## cubic Rh4LaMg (space group F-43m), neutral Mg monovacancy, 24-atom supercell, referenced to the pure elements
PBEsol results
E_form: 2.0 eV

## tetragonal Ir5Mo4V (space group P4/mmm)
PET-OMAD-S (machine-learned potential) results
lowest zone-center optical phonon frequency (negative if imaginary): 54.00 1/cm

## tetragonal Sn2IrRhCa (space group P4/nmm), (100) face, 8.8 Å thick film
r2SCAN results
electronic density of states near the Fermi level (within about 0.2 eV): 0.470 states/eV per atom

## tetragonal germanium(IV) sulfide (space group I-42d), W incorporated on the Ge sublattice, 1 out of 10
r2SCAN results
a-axis lattice constant: 5.656 angstrom
length of lattice vector c: 9.217 angstrom
⟨d⟩ from the doped site to its 4 NNs: 2.234 angstrom
per-atom volume change ΔV/V_0: 2.053 %

## triclinic In4CoFe3Ti8 (space group P1)
PBEsol results
electronic density of states near the Fermi level (within about 0.4 eV): 0.859 states/eV per atom
alloy formation enthalpy from the C2/m parent compounds Ti2CoIn and Ti2FeIn: 1.334 meV per atom

## trigonal ZrHfS3Te (space group P-3m1), neutral Zr monovacancy, 36-atom supercell, referenced to the pure elements
rVV10 results
remark: doubtful
E_form: 4.2 eV

## trigonal AlCuPt (space group P-3m1), (11-20) face, 8.5 Å thick film
HSE06 results
remark: doubtful: it includes the strain energy of another functional's geometry
surface energy σ: 1.5 J m-2

## tetragonal CdBa2 (space group I4/mmm)
PBEsol+SOC results
volume per atom: 44 Å^3/atom
experimental value: volume 46.23 Å³/atom (diffraction)